{"formula": "Zr6P2O", "sg": "C2/m, No. 12", "xc": "DFT-PBEsol", "a-axis length [Å]": 10.66, "length of lattice vector b [Å]": 3.507, "unit cell dimension c [Å]": 8.303}
{"formula": "NbWCr2N2", "sg": "P4/nmm, No. 129", "case": "(100) surface plane, 4.5 Å film", "xc": "MACE-MPA-0 (machine-learned potential)", "surface energy σ [J m⁻²]": 2.6}
{"formula": "Nb2VCN2", "sg": "I4/mmm, No. 139", "xc": "DFT-r2SCAN", "average volume per atom [Å^3/atom]": 11}
{"formula": "cubic SrF2", "case": "(111) surface plane, 6.8 Å film", "xc": "HSE06@PBE", "electron affinity [eV]": 1.2}
{"formula": "ordered Mg0.5Zn0.5Cl2", "sg": "P-4m2, No. 115", "case": "aluminum at the magnesium position, 1 in 4", "xc": "r²SCAN+D3(BJ)", "energy of substitution [eV]": 3.7}
{"formula": "ScTaC2", "sg": "R-3m, No. 166", "xc": "PET-MAD-S 1.6 (machine-learned potential)", "elastic stiffness c44 [GPa]": 176.0}
{"formula": "chalcopyrite ZnSnP2", "sg": "I-42d, No. 122", "case": "(110) surface plane, 4.0 Å film", "xc": "PET-OMat-S (machine-learned potential)", "surface energy σ [J m⁻²]": 0.6}
{"formula": "Al3P2As", "sg": "Imm2, No. 44", "xc": "DFT-HSE06", "calculated E_gap [eV]": 2.2}
{"formula": "TiNbGe2", "sg": "Cmmm", "xc": "DFT-PBEsol", "polycrystalline shear wave velocity [km/s]": 2.912, "ΘD (elastic) [K]": 384.7}
{"formula": "ordered PtGe0.25Si0.75", "sg": "Pm, No. 6", "case": "zinc at the silicon position (site 1 of 3), 16.7% Zn", "xc": "revPBE", "DOS near EF (about ±0.4 eV) [states/eV per atom]": 0.242}
{"formula": "NaCl-type NaBr", "case": "(110) surface plane, 8.4 Å film", "xc": "DFT (LDA)", "electron affinity [eV]": 2.6, "observed": "NaBr (Fm-3m): electron affinity = 0.4 eV (experimental parameter quoted from the review by Poole et al.)"}
{"formula": "zinc-blende GaAs", "sg": "F-43m", "case": "(110) surface, 4.0 Å film", "xc": "PET-OMAD-S (machine-learned potential)", "surface energy σ [J m⁻²]": 0.6, "observed": "surface energy = 0.73 J/m² (single crystal, (110) face, indentation bend fracture)"}
{"formula": "Cu4OSe", "sg": "P-43m", "case": "(110) surface, 13.2 Å film", "xc": "PBEsol+D3", "remark": "doubtful: it includes the strain energy of another functional's geometry", "surface energy σ [J m⁻²]": 0.2}
{"formula": "ordered PtGe0.5Si0.5", "sg": "Pmma, No. 51", "xc": "PET-MAD-S 1.6 (machine-learned potential)", "Voigt–Reuss–Hill shear modulus [GPa]": 40.45, "Hill-averaged Young's modulus [GPa]": 111.7, "Hill-averaged Poisson ratio": 0.380, "vL (polycrystal) [km/s]": 3.983, "polycrystalline shear wave velocity [km/s]": 1.751, "ΘD (elastic) [K]": 236.3}
{"formula": "GeS", "sg": "R3m, No. 160", "case": "neutral sulfur-site vacancy, 32-atom cell", "xc": "DFT-PBEsol", "average nearest-neighbor outward relaxation at the defect site [Å]": -0.152, "max. displacement of host atoms [Å]": 0.447}
{"formula": "SnSiS2Se2", "sg": "Pm, No. 6", "xc": "HSE06@PBE", "calculated widest band gap in the vicinity of the Fermi level [eV]": 0.654, "calculated gap between the highest occupied and lowest unoccupied levels [eV]": 0.654}
{"formula": "Co2Ni", "sg": "P-3m1", "case": "(0001) surface, 18.0 Å film", "xc": "DFT-PBEsol", "surface energy σ [J m⁻²]": 2.7}
{"formula": "TiTaAl4", "sg": "Imma, No. 74", "case": "neutral aluminum-site vacancy (site 1 of 4), 24-atom cell, from the pure elements", "xc": "MACE-MPA-0 (machine-learned potential)", "E_form [eV]": 2.1}
{"formula": "ordered Sn0.5Ge0.5", "sg": "P-3m1, No. 164", "case": "neutral tin-site vacancy (next to 4 Ge), 32-atom cell, Ge-rich", "xc": "DFT-r2SCAN", "E_form [eV]": 2.7}
{"formula": "ZrAl", "sg": "P4/mmm", "xc": "EAM (force field)", "average volume per atom [Å^3/atom]": 21}
{"formula": "AlGa2N3", "sg": "Fmm2, No. 42", "xc": "PBEsol0", "calculated minimum direct energy gap [eV]": 3.634, "observed": "AlGa2N3 (alloy, P63mc): band gap = 4.09 eV (film, photoluminescence peak)"}
{"formula": "In3GaSe3S", "case": "2D sheet", "xc": "DFT-r2SCAN", "remark": "doubtful", "IP [eV]": 6.2}
{"formula": "Y2ScInN4", "sg": "R-3m, No. 166", "case": "(11-20) surface plane, 6.7 Å film", "xc": "HSEsol", "electron affinity [eV]": 2.1}
{"formula": "SnS", "sg": "Pnma, No. 62", "case": "(010) surface plane, 8.0 Å film", "xc": "DFT-PBEsol", "calculated E_gap [eV]": 1.1, "observed": "bulk SnS (Pnma): band gap = 1.08 eV (300 K, optical absorption)"}
{"formula": "TiCo2Mn", "sg": "Fm-3m", "xc": "RPBE", "mean magnitude of the group velocity on the Fermi surface [10⁵ m/s]": 3.187, "maximum spin magnetic moment on a single atom [μ_B]": 2.976}
{"formula": "Sc2GaPO7", "sg": "Cm", "xc": "DFT-PBEsol", "electron effective mass [m0]": 2.62}
{"formula": "TiSnS4", "sg": "P2/m, No. 10", "case": "niobium at the titanium position, 1 in 4", "xc": "PBE+D3(BJ)", "remark": "doubtful: the average over energy may be far from the value at the Fermi level itself, and can even change the other way", "DOS near EF (about ±0.4 eV) [states/eV per atom]": 0.210}
{"formula": "D0c Pt3Al", "case": "germanium at the aluminum position, 1 in 8", "xc": "DFT-PBE", "DOS near EF (about ±0.4 eV) [states/eV per atom]": 0.504}
{"formula": "YGa2", "sg": "P6/mmm", "case": "neutral Y vacancy, 24-atom cell, Ga-rich", "xc": "DFT-PBE", "E_form [eV]": 1.7}
{"formula": "HfTiZr2Si4O16", "sg": "C2", "xc": "MACE-MPA-0 (machine-learned potential)", "enthalpy of formation [eV/atom]": -3.1}
{"formula": "SnSi2C3", "sg": "Cm, No. 8", "case": "aluminum at the silicon position (site 1 of 4), 1 in 8", "xc": "MACE-MPA-0 (machine-learned potential)", "energy of substitution [eV]": 0.1}
{"formula": "In2Al3As5", "sg": "I-4m2", "case": "(100) surface, 8.3 Å film", "xc": "DFT-PBE", "electron affinity [eV]": 4.0}